Simulation summary

PbZn$_{3}$Se$_{3}$Te [R3m] was studied in HSE06, where its volume per atom equals 28.2 Å^3/atom.

Ag$_{2}$Zn$_{2}$AlGaSe$_{6}$ [P1] was studied in r²SCAN+D4, where its volume per atom equals 23.8 Å^3/atom.

Within PET-OMAD-S (machine-learned potential), C40 tantalum digermanide (at 10 GPa) is found to have a volume per atom of 14.9 Å^3/atom. Experimentally, TaGe2 (P6222) at ambient pressure has a volume of 15.79 Å³/atom (diffraction).

intermetallic ScAgCuZn [F-43m] was studied in rMS-RPBEl, where its volume per atom equals 16.3 Å^3/atom.

intermetallic WMoIrCo [Pmmm] was studied in r²SCAN+SOC, where its volume per atom equals 13.9 Å^3/atom.

the magnesium cadmium zinc oxide MgCdZnO$_{3}$ [P3m1] ((0001) biaxial strain, ε = -0.5%) was studied in PBEsol+U, where its volume per atom equals 13.1 Å^3/atom.

Within AM05, intermetallic PtNi$_{2}$Al [I-4m2] is found to have a volume per atom of 12.2 Å^3/atom.

the indium aluminum phosphide In$_{5}$AlP$_{6}$ [P-4m2] was studied in PET-OMat-S (machine-learned potential), where its volume per atom equals 25.4 Å^3/atom.

Within rVV10, SO2 [P21] (at 1.5 GPa) is found to have a volume per atom of 15.8 Å^3/atom. As measured, SO2 (Aea2) at ambient pressure has a volume of 18.45 Å³/atom (143 K, diffraction).

Within PBEsol, Nb4Cu [C2/m] is found to have a volume per atom of 16.5 Å^3/atom.

VCu3 [Pm-3m] was studied in TM, where its volume per atom equals 12.3 Å^3/atom.

Within HSE06, AgTl$_{2}$AsTe$_{2}$ [I-4m2] is found to have a volume per atom of 33.6 Å^3/atom.

Within r2SCAN, Li2InGaSe4 [I-4] (at 4.5 GPa) is found to have a volume per atom of 22.5 Å^3/atom.

Within SevenNet-l3i5+D3(BJ) (machine-learned potential), the barium aluminum selenide Ba$_{2}$Al$_{2}$Se$_{5}$ [P-3m1] is found to have a volume per atom of 29.9 Å^3/atom.

In2B5P3As4 [R3m] was studied in HSE06 (remark: doubtful: this method may have relaxed the cell to another structure than the given one), where its volume per atom equals 16.5 Å^3/atom.

Within PBEsol+D3(BJ), Cu$_{2}$HgGeS$_{2}$Te$_{2}$ [Fmm2] ((010) biaxial strain, ε = +1.6%) is found to have a volume per atom of 23.2 Å^3/atom.

3R-copper aluminum oxide was studied in HSE06, where its volume per atom equals 10.0 Å^3/atom. Experimentally, CuAlO2 (R-3m) has a volume of 10.04 Å³/atom (diffraction).

Within HSE06, In$_{3}$GaSbPAs$_{2}$ [Cm] is found to have a volume per atom of 27.8 Å^3/atom.

Within r²SCAN-L, the manganese iridium cobalt germanide MnIrCoGe [F-43m] (at 3 GPa) is found to have a volume per atom of 13.0 Å^3/atom.

BaGeSi [P-6m2] was studied in PBEsol, where its volume per atom equals 25.8 Å^3/atom.

Within LDA, orthorhombic bismuth sulfide (under uniaxial strain of -0.8% in the [001] direction) is found to have a volume per atom of 23.9 Å^3/atom. In experiments on unstrained Bi2S3 (Pnma), the volume is 25.36 Å³/atom (diffraction).

Within PBEsol+D3(BJ), the rubidium lithium zinc sulfide RbLiZnS$_{2}$ [C2/c] is found to have a volume per atom of 20.8 Å^3/atom.

Within OFR2, Mg5ZnTe2SSe3 [P1] is found to have a volume per atom of 26.5 Å^3/atom.

the cadmium copper silicide CdCuSi [F-43m] was studied in r²SCAN+D3(BJ), where its volume per atom equals 17.3 Å^3/atom.

Within MS1, In$_{2}$AlNAs$_{2}$ [I-4m2] is found to have a volume per atom of 22.0 Å^3/atom.

Within HSE06, TiNbP2 [R3m] is found to have a volume per atom of 15.5 Å^3/atom.

GaB$_{4}$As$_{2}$P$_{2}$Sb [P1] was studied in r2SCAN, where its volume per atom equals 15.2 Å^3/atom.

GaB$_{4}$As$_{4}$Sb [Imm2] was studied in HISS, where its volume per atom equals 15.9 Å^3/atom.

Within PET-OMat-S (machine-learned potential), the titanium palladium silicide TiPdSi$_{2}$ [Pmn2$_{1}$] is found to have a volume per atom of 14.5 Å^3/atom.

Within r2SCAN, intermetallic Nb$_{6}$PdPt [Pm-3] is found to have a volume per atom of 17.3 Å^3/atom.

Within r2SCAN, TaHfMoP3 [R3] is found to have a volume per atom of 16.0 Å^3/atom.

ScRhIr2 [P4/mmm] was studied in PBEsol, where its volume per atom equals 14.7 Å^3/atom.